{"formula": "RuNbB", "sg": "P-62m", "case": "+1.5% uniaxial strain along [11-20]", "xc": "PW91", "density of electronic states g(E) within roughly 0.2 eV on either side of the Fermi level [states/eV per atom]": 0.661}
{"formula": "Sc2GaN3", "sg": "P3m1", "xc": "r2SCAN0", "calculated lowest direct band-gap energy E_dir [eV]": 4.261}
{"formula": "VWRu2O8", "sg": "Cmmm", "xc": "WC", "density of electronic states g(E) within roughly 0.4 eV on either side of the Fermi level [states/eV per atom]": 0.587}
{"formula": "alpha-Zn3P2", "case": "-3% uniaxial strain along [110], other dimensions held", "xc": "MACE-MPA-0+D3(BJ) (machine-learned potential)", "strain energy per atom [meV atom⁻¹]": 5.330, "uniaxial stress σ (positive in tension) [GPa]": -3.217}
{"formula": "MgS", "sg": "P63mc", "case": "-3% biaxial strain in the (0001) plane", "xc": "PET-MAD-S 1.6 (machine-learned potential)", "average volume per atom [Å3/atom]": 22, "measured": "unstrained MgS (Fm-3m): volume 17.61 Å³/atom (diffraction)"}
{"formula": "SnZrTe4", "case": "ultrathin sheet", "xc": "PBEsol", "work function φ [eV]": 5.2}
{"formula": "Nb3CN2", "sg": "Pmmn", "case": "-3% biaxial strain in the (001) plane", "xc": "LDA", "density of electronic states g(E) within roughly 0.4 eV on either side of the Fermi level [states/eV per atom]": 0.449}
{"formula": "TaK3O8", "sg": "I-42m", "case": "+1.6% biaxial strain in the (001) plane", "xc": "r2SCAN", "remark": "doubtful", "hole eff. mass (directional harmonic avg.) [m_0]": 4.091}
{"formula": "ReW2NbS8", "sg": "Pmm2", "case": "+1.6% uniaxial strain along [001], other dimensions held", "xc": "PBEsol", "hole eff. mass (directional harmonic avg.) [m_0]": 0.692}
{"formula": "TiZrSr2O6", "sg": "Amm2", "case": "started as Cm", "xc": "PBE", "volumetric mass density [g/cc]": 5.010, "average nearest-neighbor distance [Å]": 2.079, "unit cell dimension a [Å]": 8.017, "unit-cell edge length b [Å]": 5.789, "c-axis length [Å]": 5.860, "shortest Ti–X distance (X any atom) [Å]": 1.856}
{"formula": "PdAg2Br4", "sg": "P4/mmm", "xc": "PET-OMat-S (machine-learned potential)", "average volume per atom [Å3/atom]": 27}
{"formula": "FeCrCN", "sg": "P3m1", "xc": "PBEsol", "net spin moment [μ_B/atom]": 0.6}
{"formula": "NbTaSe5", "sg": "I4mm", "xc": "RPBE", "density of electronic states g(E) within roughly 0.2 eV on either side of the Fermi level [states/eV per atom]": 0.523}
{"formula": "NaLi3H4", "sg": "Pmmm", "case": "+1.5% biaxial strain in the (100) plane", "xc": "LDA", "calculated lowest direct band-gap energy E_dir [eV]": 3.135}
{"formula": "HfTiSr2O6", "sg": "P4/mmm", "xc": "PBEsol", "remark": "doubtful", "hole eff. mass (directional harmonic avg.) [m_0]": 1.305}
{"formula": "Sc2CH2", "sg": "I-4m2", "xc": "PBEsol", "lowest zone-center optical phonon frequency (negative if imaginary) [cm⁻¹]": 158.2}